First-principles data

| Formula | Space group | Method | Volume per atom [Å³ per atom] | lab value |
|---|---|---|---|---|
| NaLiLa6Co4Zn2B4 | P4mm | r2SCAN+rVV10 | 20.6 | - |
| monoclinic InAl2Cl7 | C2, no. 5 | r²SCAN | 30.6 | - |
| orthorhombic CaYAlO4 | Aem2, no. 39 | r²SCAN | 11.2 | - |
| monoclinic TiVO4 | P21/m, no. 11 | r2SCAN+rVV10 | 11.1 | - |
| orthorhombic Ba6SrZnSn8O24 | Amm2, no. 38 | r2SCANh | 13.8 | - |
| trigonal Cu3Sn | P-3m1, no. 164 | r2SCAN+rVV10 | 16.2 | Cu3Sn (Cmcm): volume 14.29 Å³/atom (293 K, diffraction) |
| cubic In4N3F3 | I213, no. 199 | HSE06 | 14.0 | - |
| triclinic Sc2Si2O7 | P-1, no. 2 | r²SCAN | 10.9 | Sc2Si2O7 (C2/m): volume 11.47 Å³/atom (diffraction) |
| orthorhombic GaTe | Cmc21, no. 36 | r2SCAN+D4 | 30.9 | GaTe (C2/m): volume 29.94 Å³/atom (diffraction) |
| orthorhombic AgAl5S8 | Pmma, no. 51 | r2SCAN+rVV10 | 18.3 | - |
| orthorhombic Y6SnS4 | Cmcm, no. 63 | r²SCAN | 23.5 | - |
| rhombohedral SrLaAlTiO6 | R3, no. 146 | r²SCAN | 11.4 | - |